Computed values

We ran PBEsol on InBSb2 (P-4m2) (+1.6% strain along [001], no Poisson relaxation) and found that its mean nearest-neighbour distance is 2.475 Å, its shortest In–neighbor distance in the first coordination shell is 2.776 Å and its maximum distance from In to its first-shell neighbors is 2.776 Å. When Al6NP4As (P3m1) is calculated with r2SCAN, the volume is 19 Å^3/atom. When LaCoAl5 (P4/mmm) (under 6 GPa) is calculated with r2SCAN, the relative change in volume ΔV/V_0 is -5.836 %. When MgY3N (Pm-3m) is calculated with SCAN+rVV10, the volume is 23 Å^3/atom. We ran PBEsol on fcc Ir (Fm-3m) (-1.6% biaxial strain in the (111) plane) and found that its volume is 14 Å^3/atom. Experiment gives unstrained Ir (Fm-3m) a volume of 14.15 Å³/atom (diffraction). When ilmenite-type CaSnO3 ((0001) biaxial strain, ε = +1%) is calculated with DD-RSH-CAM, the calculated E_g is 6.2 eV. Experimentally, unstrained CaSnO3 (R-3) has a band gap of 4.4 eV (powder, optical absorption). We ran BEEF-vdW on Sr2AsCl (R-3m) and found that its stiffness matrix element C13 is 15.22 GPa, its stiffness matrix element C33 is 37.64 GPa, its stiffness matrix element C44 is 14.65 GPa, its Poisson's ratio (Voigt–Reuss–Hill average) is 0.245, its polycrystalline longitudinal sound velocity is 3.690 km s⁻¹ and its transverse elastic wave velocity in the polycrystal is 2.143 km s⁻¹. When BSe (R-3m) is calculated with rev-vdW-DF2, the ΔE_f is -0.2 eV/atom.